DFT results

With HSE, we obtain for Cu4Si4As4SeS3 in Pm a formation energy of -0.35 eV atom⁻¹. With r2SCAN+rVV10, we obtain for Ba₄MgTeO₈ in #65 a formation energy of -2.67 eV atom⁻¹. Measurements on Li2MoO4 (R-3) find a formation enthalpy of -1520 kJ/mol (298.15 K, National Bureau of Standards evaluation of thermochemical measurements). With r²SCAN, we obtain for Li₂MoO₄ in #122 a formation energy of -2.31 eV atom⁻¹. Calculations on Ba2AuO3 in Immm with r2SCAN+rVV10 yield a formation energy of -2.10 eV atom⁻¹. Experiment gives CaAl2O4 (P21/c) a formation enthalpy of -2327 kJ/mol (298 K). Calculations on CaAl₂O₄ in #63 with r²SCAN yield a formation energy of -3.25 eV atom⁻¹. With r²SCAN, we obtain for Ba8Bi2O11 in P-1 a formation energy of -2.44 eV atom⁻¹. With r2SCAN+rVV10, we obtain for Cs₂TiO₃ in #63 a formation energy of -2.65 eV atom⁻¹. With B3LYP, we obtain for PrCu16Zn7AlGe7S32 in P1 a formation energy of -0.67 eV atom⁻¹. With r²SCAN, we obtain for SrGe₂ in #141 a formation energy of -0.53 eV atom⁻¹. Calculations on A15 V₃Sb with GGA-PBEsol yield a formation energy of -0.26 eV atom⁻¹. With r²SCAN, we obtain for Pd₂CuAg in #123 a formation energy of -0.04 eV atom⁻¹. Calculations on Co₂Ni₂Pt₅ in #123 with r²SCAN yield a formation energy of -0.13 eV atom⁻¹. With r²SCAN, we obtain for Mo3Te3S in R-3 a formation energy of -0.41 eV atom⁻¹. Calculations on UW9O30 in P2/c with HSE yield a formation energy of -2.20 eV atom⁻¹. Calculations on Ba4P2S in I-42d with r2SCAN+rVV10 yield a formation energy of -1.63 eV atom⁻¹. In experiments on GeSe (Pnma), the formation enthalpy is -50.3 kJ/mol (298.15 K, fluorine combustion calorimetry). Calculations on α-GeSe in #62 with vdW-DF-cx yield a formation energy of -0.24 eV atom⁻¹. With r²SCAN, we obtain for CaScMg₇Sn in #123 a formation energy of -0.12 eV atom⁻¹. Calculations on CuHf₃S₆ in #157 with r²SCAN yield a formation energy of -1.56 eV atom⁻¹. Calculations on CePt₈ in #155 with r²SCAN yield a formation energy of -0.47 eV atom⁻¹. With HSE06+D3, we obtain for CsCaGaTe₃ in #63 a formation energy of -1.17 eV atom⁻¹. Calculations on Na2LiGe3SeS5 in P-1 with HSE yield a formation energy of -0.78 eV atom⁻¹. With r²SCAN, we obtain for PdHf₈Sb₄Te₈ in #166 a formation energy of -0.73 eV atom⁻¹. With r²SCAN, we obtain for ZrTi₂GeSi₅ in #63 a formation energy of -0.56 eV atom⁻¹. With r²SCAN, we obtain for Li₂CuPS₄ in #82 a formation energy of -0.84 eV atom⁻¹. With r2SCAN+rVV10, we obtain for Rb₂GdScO₄ in #162 a formation energy of -2.95 eV atom⁻¹. With r2SCAN+rVV10, we obtain for SbP4 in P2/m a formation energy of 0.06 eV atom⁻¹. With HSE, we obtain for ZnGaPS in #31 a formation energy of -0.72 eV atom⁻¹. Calculations on Ba₄Ti₆HO₁₃ in #139 with r²SCAN yield a formation energy of -3.08 eV atom⁻¹. With r2SCAN+U, we obtain for Ni3GeV4O16 in C2/m a formation energy of -1.87 eV atom⁻¹. Measurements on SiO2 (phase not stated) find a formation enthalpy of -217.7 kcal/mol (298 K, crystalline). With r²SCAN, we obtain for SiO₂ in #206 a formation energy of -3.00 eV atom⁻¹. Calculations on Y2OSe2 in Pnma with r²SCAN yield a formation energy of -2.80 eV atom⁻¹. Calculations on OsIr in #51 with r²SCAN yield a formation energy of 0.03 eV atom⁻¹.